Calculated properties

ordered W0.5Mo0.5Se2 in Cc, monoclinic / PBE0@PBE / computed bandgap energy 2.05 eV [measured: W0.5Mo0.5Se2 (monolayer, P63/mmc): optical gap 1.57 eV (monolayer, 300 K, photoluminescence)]